Computed values

PBEsol gives a lead-on-thallium substitution (Pb_Tl) in KTlCr2F6 in #225 (1 out of 4) a length of lattice vector a of 8.311 Å, a mean distance between the dopant and its 12 nearest neighbours of 2.794 Å and a ΔV/V (per-atom volumes) of 0.874 %.

r2SCAN gives Se substituting for Cl in B2 KCl in Pm-3m (1 in 16) a length of lattice vector a of 3.788 Å, a mean distance between the dopant and its 8 nearest neighbours of 3.346 Å and a ΔV/V (per-atom volumes) of 1.578 %.

PBEsol gives PdNiGeSi in P21/m a length of lattice vector a of 5.406 Å, a cell parameter along the b axis of 3.428 Å, a unit cell dimension c of 5.997 Å, a ρ of 7.946 g/cm^3, an average nearest-neighbor distance of 2.359 Å and a conventional unit-cell parameter β of 90.35 deg.

PBEsol predicts that a boron-on-silicon substitution (B_Si) in GeSiO4 in #65 (1 out of 4) has a length of lattice vector a of 6.108 Å, a cell parameter along the b axis of 6.206 Å, a unit cell dimension c of 2.775 Å, a mean distance between the dopant and its 6 nearest neighbours of 1.973 Å and a ΔV/V (per-atom volumes) of 1.671 %.

r2SCAN gives Ge3N4 in #220 a length of lattice vector a of 6.806 Å.

PBE predicts that a titanium-on-tungsten substitution (Ti_W) (next to 10 Si) in W3MoGeSi7 in #38 (1 out of 6) has a length of lattice vector a of 3.239 Å, a cell parameter along the b axis of 6.486 Å, a unit cell dimension c of 15.90 Å, a mean distance between the dopant and its 10 nearest neighbours of 2.628 Å and a ΔV/V (per-atom volumes) of 0.358 %.

PBEsol gives full-Heusler Co2FeAl a length of lattice vector a of 5.626 Å. When it is measured, a = 5.73 Å (polycrystal, X-ray diffraction).

r2SCAN predicts that Zr2TaC in #194 has a length of lattice vector a of 3.217 Å and a unit cell dimension c of 15.49 Å.

r²SCAN+D3(BJ) gives a bismuth-on-tungsten substitution (Bi_W) in NbW2MoSe8 in #187 (12.5% Bi doping) a length of lattice vector a of 3.391 Å, a unit cell dimension c of 25.78 Å, a mean distance between the dopant and its 6 nearest neighbours of 2.743 Å and a ΔV/V (per-atom volumes) of 2.547 %.

PBEsol predicts that ZnSiN2 in #166 has a length of lattice vector a of 2.821 Å, a unit cell dimension c of 14.90 Å, a ρ of 5.893 g/cm^3, an average nearest-neighbor distance of 1.986 Å and a minimum distance between any two atoms of 1.916 Å.

PBE+D3(BJ) predicts that an aluminum-on-zinc substitution (Al_Zn) in SnZnSe2 in #160 (25% Al doping) has a length of lattice vector a of 3.937 Å, a unit cell dimension c of 23.78 Å, a mean distance between the dopant and its 3 nearest neighbours of 2.388 Å and a ΔV/V (per-atom volumes) of -0.492 %.

PBE gives Sn3GeO8 in Immm a length of lattice vector a of 6.320 Å, a cell parameter along the b axis of 6.715 Å and a unit cell dimension c of 6.732 Å.

PBE+D3(BJ) gives a vanadium-on-molybdenum substitution in TaMoS4 in #187 ((0001)-oriented, in-plane biaxial strain of -1.2%, 1 of 4 sites doped) a length of lattice vector a of 3.188 Å, a unit cell dimension c of 11.97 Å, a mean distance between the dopant and its 6 nearest neighbours of 2.355 Å and a ΔV/V (per-atom volumes) of -0.618 %.

r2SCAN gives a nitrogen-on-carbon substitution (N_C) in TiNbAlC in #187 (12.5% N doping) a length of lattice vector a of 3.060 Å, a unit cell dimension c of 13.88 Å, a mean distance between the dopant and its 6 nearest neighbours of 2.139 Å and a ΔV/V (per-atom volumes) of -0.501 %.

PBE predicts that In3AlP4 in #25 has a length of lattice vector a of 4.126 Å, a cell parameter along the b axis of 8.261 Å, a unit cell dimension c of 5.838 Å, a ρ of 4.133 g/cm^3, an average nearest-neighbor distance of 2.480 Å and a mean bond length at the P site for 4-fold coordination of 2.530 Å.

PBE gives a gallium-on-silicon substitution (Ga_Si) (site 6 of 7) in GeSi7 in #160 (1 out of 28) a length of lattice vector a of 3.891 Å, a unit cell dimension c of 38.26 Å, a mean distance between the dopant and its 4 nearest neighbours of 2.403 Å and a ΔV/V (per-atom volumes) of 0.519 %.

PBEsol gives pyrite-type PdSb2 a length of lattice vector a of 6.461 Å. In the lab, it shows a = 6.45 Å (C2 (pyrite type), diffraction).

PBEsol predicts that Mg6ZnO7 in #12 has a length of lattice vector a of 9.892 Å, a cell parameter along the b axis of 2.985 Å and a unit cell dimension c of 8.948 Å.

PBE gives α-quartz GeO2 a length of lattice vector a of 5.090 Å, a unit cell dimension c of 5.768 Å, a ρ of 4.027 g/cm^3, an average nearest-neighbor distance of 1.767 Å and a minimum distance between any two atoms of 1.767 Å. Measurements on it find a = 4.97, c = 5.65 Å (low-quartz structure, hexagonal) and a density of 4.228 g/cm³ (α-quartz type, 298 K).

PBEsol predicts that ZrWC2 in #166 has a length of lattice vector a of 3.170 Å and a unit cell dimension c of 15.57 Å.

PBEsol gives a hafnium-on-tantalum substitution (Hf_Ta) in Ti2TaNbRu4 in #123 (1 out of 4) a length of lattice vector a of 4.384 Å, a unit cell dimension c of 6.199 Å, a mean distance between the dopant and its 8 nearest neighbours of 2.708 Å and a ΔV/V (per-atom volumes) of 0.443 %.

r2SCAN predicts that Sn substituting for B in LiBSiO4 in I-4 (1 in 5) has a length of lattice vector a of 4.459 Å, a unit cell dimension c of 7.346 Å, a mean distance between the dopant and its 4 nearest neighbours of 2.053 Å and a ΔV/V (per-atom volumes) of 10.95 %.

PBEsol predicts that Sc2TaNbO8 in #71 has a length of lattice vector a of 6.216 Å, a cell parameter along the b axis of 6.646 Å, a unit cell dimension c of 6.835 Å, a ρ of 5.784 g/cm^3, an average nearest-neighbor distance of 1.992 Å and a minimum distance between any two atoms of 1.946 Å.

LDA predicts that FeB-type LaSi has a length of lattice vector a of 8.304 Å, a cell parameter along the b axis of 3.929 Å, a unit cell dimension c of 5.946 Å, a ρ of 5.718 g/cm^3, an average nearest-neighbor distance of 2.781 Å and a minimum distance between any two atoms of 2.470 Å. In the lab, it shows a = 8.392, b = 3.999, c = 6.062 Å (X-ray diffraction, on the paper's own axes) and a density of 5.386 g/cm³ (orthorhombic, X-ray density).